{"formula": "trigonal Ta2ReS4Se2", "sg": "P3m1", "xc": "HSEsol", "maximum local spin moment [μB]": 0.649}
{"formula": "wolframite-type nickel(II) molybdate", "xc": "PBEsol+U", "maximum local spin moment [μB]": 1.778, "experiment": "NiMoO4 (C2/m): ordered moment 1.62 μB (for Ni, 1.5 K, neutron powder diffraction)"}
{"formula": "rhombohedral CrGaF6", "sg": "R-3", "case": "on the lattice of CrAlF6", "xc": "r2SCAN meta-GGA", "maximum local spin moment [μB]": 2.737}
{"formula": "GdSn", "sg": "Pm-3m", "case": "on the lattice of LaSn", "xc": "PBEsol+SOC", "maximum local spin moment [μB]": 6.736, "largest absolute orbital contribution to an atom's magnetic moment [μB]": 0.164}
{"formula": "rhombohedral TiBi2FeO6", "sg": "R-3", "xc": "LAK", "maximum local spin moment [μB]": 3.691}
{"formula": "cubic Ba6Mg15Mn8", "sg": "Fm-3m", "xc": "DFT (PBE)", "maximum local spin moment [μB]": 3.550}
{"formula": "monoclinic ordered PbMnS0.5Te1.5", "sg": "C2/m", "xc": "SOGGA", "remark": "not the ground state", "maximum local spin moment [μB]": 4.329}
{"formula": "trigonal SrRuFeO6", "sg": "P312", "xc": "HSE06 hybrid DFT", "maximum local spin moment [μB]": 2.750}
{"formula": "rhombohedral VMoBr6", "sg": "R-3", "xc": "r2SCAN meta-GGA", "maximum local spin moment [μB]": 2.434}
{"formula": "tetragonal EuCuTeF", "sg": "P4/nmm", "xc": "PBEsol+U", "maximum local spin moment [μB]": 6.745}
{"formula": "trigonal Li14MnCuO9", "sg": "P3", "case": "+3% biaxial strain in the (0001) plane", "xc": "HSE06 hybrid DFT", "maximum local spin moment [μB]": 4.009}
{"formula": "triclinic CuFeBr2I2", "sg": "P1", "case": "-1% biaxial strain in the (010) plane", "xc": "PBEsol+SOC", "maximum local spin moment [μB]": 3.498, "largest absolute orbital contribution to an atom's magnetic moment [μB]": 0.090}
{"formula": "C6H6Cl6FeO9Ru2", "sg": "P-1", "case": "at 1 GPa", "xc": "DD-RSH-CAM", "maximum local spin moment [μB]": 3.663}
{"formula": "trigonal Cs2UI6", "sg": "P-3m1", "xc": "r2SCAN meta-GGA", "maximum local spin moment [μB]": 2.218}
{"formula": "tetragonal GdBi2O4Cl", "sg": "P4/mmm", "case": "-1% biaxial strain in the (001) plane", "xc": "DFT (PBEsol)", "maximum local spin moment [μB]": 6.815, "strain energy Es [meV/atom]": 2.549, "mean biaxial stress (tension positive) [GPa]": -2.482}
{"formula": "MgMn2Hg2Te5", "sg": "Cm", "case": "spins alternating (010) planes", "xc": "BEEF-vdW", "maximum local spin moment [μB]": 4.226}
{"formula": "orthorhombic TiCr2NbO8", "sg": "C222", "xc": "HSEsol", "maximum local spin moment [μB]": 2.529}
{"formula": "monoclinic CrAsS4", "sg": "C2/m", "case": "started as C2/m (form 1)", "xc": "r²SCAN+rVV10", "maximum local spin moment [μB]": 2.820}
{"formula": "trigonal RaMnTeO6", "sg": "P312", "case": "at 6 GPa", "xc": "HSE12s", "maximum local spin moment [μB]": 3.043}
{"formula": "tetragonal K2FeF5", "sg": "P4/mmm", "xc": "DFT (PBEsol)", "maximum local spin moment [μB]": 4.054, "experiment": "K2FeF5 (Pna21): ordered moment 3 μB (for Fe, extrapolated to 0 K)"}
{"formula": "cubic WNi4Al", "sg": "F-43m", "case": "on the lattice of WMn4Al", "xc": "HSE06 hybrid DFT", "remark": "doubtful", "maximum local spin moment [μB]": 1.948}
{"formula": "Hf2TaTiO8", "sg": "C222", "xc": "LAK", "maximum local spin moment [μB]": 0.850}
{"formula": "CaCu3O4", "sg": "Cmmm", "case": "-1.5% uniaxial strain along [010]", "xc": "r²SCAN+D3(BJ)", "maximum local spin moment [μB]": 0.571}
{"formula": "Ba4NiAsO8", "sg": "Cmmm", "case": "on the lattice of Ba4NiSbO8", "xc": "r2SCAN meta-GGA", "maximum local spin moment [μB]": 1.041}
{"formula": "monoclinic VAu4", "sg": "C2/m", "case": "+1.2% shear strain between [010] and [100]", "xc": "r2SCAN meta-GGA", "remark": "doubtful: the result may have an error that comes from the set-up or the analysis", "maximum local spin moment [μB]": 2.438, "experiment": "unstrained VAu4 (I4/m): ordered moment 1 μB (for V, pulsed-field magnetization)"}
{"formula": "rhombohedral nickelous oxide", "sg": "R-3m", "case": "-0.75% uniaxial strain along [1-100]", "xc": "RS-DDH", "maximum local spin moment [μB]": 1.581, "experiment": "unstrained NiO (NaCl type, rhombohedrally distorted, R-3m): ordered moment 1.8 μB (for Ni)"}
{"formula": "SrB2MnO6", "sg": "R-3", "case": "spins up-up-down", "xc": "r2SCAN meta-GGA", "maximum local spin moment [μB]": 2.643, "energy relative to the ferromagnetically initialized state [meV per Mn atom]": 10.68}
{"formula": "Cs2MnF4", "sg": "I4/mmm", "xc": "WC", "maximum local spin moment [μB]": 4.403}
{"formula": "MoReSe4", "sg": "P-6m2", "xc": "PBEsol+SOC", "remark": "doubtful: the run may have ended in a false, metastable or unconverged electronic or spin state", "maximum local spin moment [μB]": 0.269, "largest absolute orbital contribution to an atom's magnetic moment [μB]": 0.106}
{"formula": "RhCoPtAl", "sg": "Pmmm", "case": "spins parallel", "xc": "DFT-LDA", "remark": "doubtful", "maximum local spin moment [μB]": 0.833}
{"formula": "trigonal CuCoRhF6", "sg": "P312", "xc": "DFT (PBEsol)", "maximum local spin moment [μB]": 2.576, "median optical transition energy [eV]": 1.044}
{"formula": "AmO2", "sg": "P42/mnm", "xc": "DFT (PBEsol)", "maximum local spin moment [μB]": 5.225, "total energy relative to the CaF₂-type structure [meV/atom]": 130.6}